First-principles data

Task: estimate the mTASK result for SnCs2Cl2At2 [I4/mmm] (P = 1 GPa).
Answer: directionally averaged hole effective mass (harmonic mean) 0.308 m_e

Q: What does DFT-HSE06 give for Zn4Cd2SSe5 [Cm]?
A: The calculated minimum vertical band gap is 2.070 eV.

Q: What does HSE06+D3 give for CHI3 [P63] (P = 3 GPa)?
A: The calculated Eg is 2.8 eV.

Q: What does DFT-r2SCAN give for Pd4Co3Fe8Mn [P4mm]?
A: The DOS within ~0.4 eV of EF is 0.568 states/eV per atom, the spin polarization ratio near the Fermi energy is -56.42 %, the Voigt–Reuss–Hill shear modulus is 80.48 GPa, the Young's modulus (Voigt–Reuss–Hill average) is 209.2 GPa, the elastic constant C11 is 296.1 GPa and the elastic constant C12 is 84.93 GPa.

Experiment gives unstrained ZrO2 (P21/c) a band gap of 5.5 eV.
Task: estimate the GW (G0W0 from r²SCAN) result for monoclinic ZrO2 [P21/c] (+3% shear strain between [010] and [100]).
Answer: calculated Eg 5.3 eV

Task: estimate the DFT (LDA) result for C3H5N3O8 [Cmc21] (at 8 GPa).
Answer: calculated Eg 3.4 eV

Q: What does DFT-r2SCAN give for Cu3SrO4 [P4/mmm]?
A: The formation enthalpy is -1.3 eV per atom.

Task: estimate the DFT-r2SCAN result for Ga [R-3m] (-0.75% (0001) biaxial strain).
Answer: DOS within ~0.4 eV of EF 0.216 states/eV per atom and mean biaxial stress (tension positive) -0.969 GPa

Q: What does PET-OMat-S (machine-learned potential) give for Cu5FeZr6 [Immm]?
A: The Voigt–Reuss–Hill shear modulus is 25.79 GPa, the Young's modulus (Voigt–Reuss–Hill average) is 72.18 GPa, the Hill-averaged Poisson ratio is 0.399, the polycrystalline longitudinal elastic wave velocity vl is 4.546 km/s, the polycrystalline transverse sound velocity is 1.862 km/s and the θD from the mean sound velocity is 243.4 K.

Q: What does MS-B86bl give for Al6NiIrRu4 [P4mm]?
A: The DOS within ~0.4 eV of EF is 0.529 states/eV per atom.

Task: estimate the PET-OMat-S (machine-learned potential) result for MnTi4Se8 [R-3m].
Answer: elastic constant C44 19.13 GPa, Hill-averaged Poisson ratio 0.243, polycrystalline longitudinal elastic wave velocity vl 3.842 km/s, polycrystalline transverse sound velocity 2.239 km/s and θD from the mean sound velocity 264.1 K

Task: estimate the MACE-MPA-0 (machine-learned potential) result for InB6As3Sb4 [R3m].
Answer: atomic volume 19 Å³ per atom